Calculated properties

| crystal | functional | density of states within about 0.2 eV of the Fermi level [states/eV per atom] | mean Fermi velocity [10⁵ m/s] | spin polarisation near the Fermi level [%] | largest spin moment on one atom [μB] | lab value |
|---|---|---|---|---|---|---|
| B19 TiAu | TASK | 0.674 | 4.425 | 1.32 | 1.173 | ordered moment 0.15 μB (orthorhombic Pmma, for Ti, neutron diffraction) |